Calculations on Sr2Se3 (space group I4_1md) with GGA-PBEsol yield an average volume per atom of 27 Å^3/atom.
Calculations on Cd2Mg3S2Te3 (space group R3m) (biaxial ε∥ = +2%, (0001) plane) with rSCAN yield an average volume per atom of 31 Å^3/atom.
Calculations on ZrTa2Ru6In3 (space group Cmmm) with r²SCAN yield an average volume per atom of 16 Å^3/atom.
With r²SCAN, we obtain for NiAs-type IrSn an average volume per atom of 19 Å^3/atom. As measured, it has a volume of 19.05 Å³/atom (diffraction).